{"formula": "Lu2Si2O7", "sg": "C2/m", "case": "+3% biaxial strain in the (100) plane, other dimensions held", "experimental value": "unstrained Lu2Si2O7 (C2/m): optical gap = 7.15 eV (10 K, exciton peak in synchrotron VUV luminescence excitation)", "xc": "HSE06", "calculated band gap [eV]": 6.30}
{"formula": "ordered ZnS0.4Te0.6", "sg": "Imm2, no. 44", "xc": "MS1", "remark": "doubtful: it includes the strain energy of another functional's geometry", "E_form [eV atom⁻¹]": -0.53}
{"formula": "BaPb2F6", "sg": "Immm", "xc": "PBEsol", "E_form [eV atom⁻¹]": -2.86}
{"formula": "NaAlHf2O6", "sg": "R3", "xc": "HSE06", "highest phonon frequency at q = 0 for the cell used in the calculation [1/cm]": 811.1}
{"formula": "Cs2SnBr4I2", "sg": "I4/mmm, no. 139", "xc": "r2SCAN+D3(BJ)-ATM+SOC", "E_form [eV atom⁻¹]": -1.52}
{"formula": "NSe2O", "sg": "P-1, no. 2", "xc": "r2SCAN+D3(BJ)", "remark": "without LO-TO splitting", "highest phonon wavenumber at q = 0 (without LO–TO splitting) [1/cm]": 858}
{"formula": "MgHgIn2F10", "sg": "P-1, no. 2", "xc": "SevenNet-0 (machine-learned potential)", "E_form [eV atom⁻¹]": -2.41}
{"formula": "YScPt4Zn6", "sg": "Immm, no. 71", "xc": "MACE-MPA-0 (machine-learned potential)", "volume per atom [Å3/atom]": 17.0}
{"formula": "ordered Zn0.5Cd0.5Te", "sg": "P-4m2, no. 115", "case": "(3+3) SL", "xc": "r2SCAN", "volume per atom [Å3/atom]": 31.8}
{"formula": "YSc2AlN4", "sg": "R-3m", "case": "at 3 GPa", "xc": "HSE06", "remark": "without LO-TO splitting", "highest phonon wavenumber at q = 0 (without LO–TO splitting) [1/cm]": 714}
{"formula": "SnSe2", "sg": "Pbcn, no. 60", "experimental value": "SnSe2 (P-3m1): volume = 25.73 Å³/atom (diffraction)", "xc": "LAK", "volume per atom [Å3/atom]": 27.6}
{"formula": "SrAl2Bi2", "sg": "P63/mmc", "xc": "PBEsol", "lowest q = 0 optical phonon frequency ν_opt (minus sign if imaginary) [1/cm]": 27.71}
{"formula": "CuAu2AsTe4", "sg": "I-42m, no. 121", "xc": "rVV10", "calculated band gap [eV]": 0.00}
{"formula": "SrMg2InSn", "sg": "I4mm, no. 107", "xc": "HSE06", "remark": "without LO-TO splitting", "highest phonon wavenumber at q = 0 (without LO–TO splitting) [1/cm]": 233}
{"formula": "HfIrAg2", "sg": "P4/mmm, no. 123", "xc": "r2SCAN", "in-plane ρλ product [10⁻¹⁶ Ω m²]": 10.05, "ρλ product along [001] [10⁻¹⁶ Ω m²]": 13.15}
{"formula": "GaTaO4", "sg": "C2/m, no. 12", "xc": "PBEsol", "static dielectric constant ε0": 13.8}